Computed values

At the r2SCAN+rVV10 with HSE06 band edges level, Fm-3m NaCl(100) on R-3 ZnPdF6(11-20) shows a valence-band offset (NaCl minus ZnPdF6) of 2.34 eV and a conduction-band offset (NaCl minus ZnPdF6) of 5.12 eV.
At the r2SCAN+rVV10 level, α-Ge3N4(10-10) grown on tetragonal CuInS2(101) shows a separation work of 1.13 J/m², a minimum interfacial distance of 2.06 Å and an interface dipole Δ of -1.24 eV.
At the r2SCAN+rVV10 level, cubic NaCl(100) grown on orthorhombic RbO(011) shows a separation work of 0.206 J/m², a minimum interfacial distance of 2.30 Å and an interface dipole Δ of 0.982 eV.
At the r2SCAN+rVV10 with HSE06 band edges level, Fm-3m Pt(110) on Fm-3m Li2Te(110), fit 3 (remark: this method failed a lab check: a barrier's change between two metals on one substrate) shows an electron injection barrier of 1.46 eV and a hole injection barrier of 1.46 eV.
At the DFT-r2SCAN level, KYC3 (Pmmn) shows a bulk modulus B_0 of 50 GPa.
According to r2SCAN+rVV10, CrB-type NiB(110) grown on tetragonal WO3(001) (remark: this method failed a lab check: work of separation) has a separation work of 1.13 J/m².
According to r2SCAN+rVV10 with HSE06 band edges, fcc Al(100) deposited on cubic KZnF3(100) (remark: this method failed a lab check: a barrier's change between two metals on one substrate) has an electron injection barrier of 1.94 eV and a hole injection barrier of 4.44 eV.
At the r2SCAN+rVV10 level, hexagonal TaS2(0001) grown on rhombohedral CdCl2(0001) shows a minimum interfacial distance of 3.46 Å and an interface dipole Δ of 0.0956 eV.
At the r2SCAN+rVV10 with HSE06 band edges level, Fm-3m RbI(110) on Pnma Rb2ZnCl4(010) shows a valence-band offset (RbI minus Rb2ZnCl4) of 1.91 eV and a conduction-band offset (RbI minus Rb2ZnCl4) of 0.548 eV.
At the r2SCAN+rVV10 with HSE06 band edges level, the cubic SrSe(100)/tetragonal SrS2(112) heterojunction, coincidence cell 2 shows a valence-band offset (SrSe minus SrS2) of -0.539 eV and a conduction-band offset (SrSe minus SrS2) of 0.0254 eV.
According to DFT-HSE06, monoclinic AsBeK (C2/m, no. 12) has a theoretical energy gap of 2.21 eV.
According to r2SCAN+rVV10 with HSE06 band edges, the cubic K2SnCl6(110)/cubic Mg2Sn(110) heterojunction has a valence-band offset (K2SnCl6 minus Mg2Sn) of -4.01 eV and a conduction-band offset (K2SnCl6 minus Mg2Sn) of -0.358 eV.
At the r2SCAN+rVV10 level, trigonal MgBr2(0001) grown on cubic Ge(111) shows a separation work of 0.311 J/m², a minimum interfacial distance of 3.76 Å and an interface dipole Δ of -0.326 eV.
At the r2SCAN+rVV10 level, Re(0001) on SnO2-ended BaSnO3(001) (cubic perovskite structure) shows an equilibrium interfacial distance d_0 of 2.23 Å.
According to r2SCAN+rVV10, cubic SrO(100) grown on monoclinic ScTaO4(110) has a separation work of 0.924 J/m², a minimum interfacial distance of 1.92 Å and an interface dipole Δ of -1.38 eV.
According to r2SCAN+rVV10 with HSE06 band edges, fcc Pt(110) deposited on trigonal CaI2(0001) (remark: this method failed a lab check: a barrier's change between two metals on one substrate) has an electron injection barrier of 1.81 eV and a hole injection barrier of 2.47 eV.
According to r2SCAN+rVV10, cubic Ir(111) grown on cubic BeS(111)A, coincidence cell 3 has a minimum interfacial distance of 2.20 Å.
At the r2SCAN+rVV10 level, hexagonal MnAs(10-11) grown on hexagonal BN(0001), coincidence cell 2 shows a minimum interfacial distance of 2.58 Å and an interface dipole Δ of 1.11 eV.
At the r2SCAN+rVV10 level, hexagonal Ti(0001) grown on cubic La2Hf2O7(110) shows a minimum interfacial distance of 1.95 Å and an interface dipole Δ of 2.33 eV.
According to DFT-r2SCAN, monoclinic NbV2W7 (P2/m, no. 10) has a shear modulus of elasticity of 113 GPa and a tensile modulus of 300 GPa.
At the r2SCAN+rVV10 with HSE06's edges level, η-N2Ti3 (partner: GaN(10-10), face: (0 1 8)) shows an n-type Schottky barrier height on GaN(10−10) (r2SCAN+rVV10 with HSE06 band edges) of 1.32 eV and a p-type Schottky barrier height on GaN(10−10) (r2SCAN+rVV10 with HSE06 band edges) of 1.92 eV.
At the r2SCAN+rVV10 level, hexagonal GaHf6NiSb (P-6, no. 174) (partner: Mg(0001)) shows a DFT (r2SCAN+rVV10) work of adhesion to the magnesium (0001) surface of 2.31 J/m² and a wetting ratio with the magnesium (0001) surface calculated using r2SCAN with the rVV10 van der Waals correction of 1.63.
At the r2SCAN+rVV10 level, Im-3m Mo(110) on Fm-3m NiSi2(110) shows a separation work of 4.37 J/m², a minimum interfacial distance of 2.55 Å and a contact potential difference V_CPD of 0.0521 eV.
According to r2SCAN+rVV10, 4H SiC(11-20) grown on orthorhombic SrCO3(101) has a separation work of 1.05 J/m², a minimum interfacial distance of 1.77 Å and an interface dipole Δ of 2.89 eV.
At the r2SCAN+rVV10 level, rock-salt NaI(100) grown on hexagonal Ba4Ta2O9(10-12) shows a separation work of 0.524 J/m², a minimum interfacial distance of 2.19 Å and an interface dipole Δ of 0.387 eV.
At the r2SCAN+rVV10 level, bcc Cs(110) grown on cubic Sr3SnO(100), coincidence cell 3 shows a separation work of 0.564 J/m², a minimum interfacial distance of 3.72 Å and a contact potential difference V_CPD of -1.17 eV.
According to DFT-HSE06, TeO3 (P42/mnm) has a theoretical energy gap of 2.42 eV. Experimentally, TeO3 (VF3-type rhombohedral (phase I, beta-TeO3), R-3c) has a band gap of 3.25 eV (powder).
At the r2SCAN+rVV10 level, Fm-3m CaF2(110) on I-42d CuGaS2(110) shows a separation work of 0.790 J/m², a minimum interfacial distance of 1.91 Å and an interface dipole Δ of -2.15 eV.
At the r2SCAN+rVV10 with HSE06 band edges level, the monoclinic Ga2O3(100)/cubic ZnGa2O4(100) heterojunction shows a valence-band offset (Ga2O3 minus ZnGa2O4) of 2.01 eV and a conduction-band offset (Ga2O3 minus ZnGa2O4) of 1.76 eV.
At the DFT-r2SCAN level, the a-HfO2–Ba3Ir interface (remark: a learned potential made the glass) shows a work function of the separated electrode of 2.31 eV.
At the r2SCAN+rVV10 with HSE06 band edges level, Fm-3m BaS(100) on P-4m2 CdZnTe2(001) [zincblende (100)] shows a valence-band offset (BaS minus CdZnTe2) of -1.19 eV and a conduction-band offset (BaS minus CdZnTe2) of 0.342 eV.
At the HSE06 with spin–orbit coupling level, the Ga0.5625In0.4375As/In0.25Ga0.75As0.75Sb0.25 heterojunction, coherently strained to (001)-oriented In0.5Al0.5As shows a conduction-band offset (In0.25Ga0.75As0.75Sb0.25 minus Ga0.5625In0.4375As) of 0.160 eV, a valence-band offset (Ga0.5625In0.4375As minus In0.25Ga0.75As0.75Sb0.25) of -0.255 eV, a theoretical bandgap of Ga0.5625In0.4375As of 0.645 eV and a theoretical bandgap of In0.25Ga0.75As0.75Sb0.25 of 0.550 eV.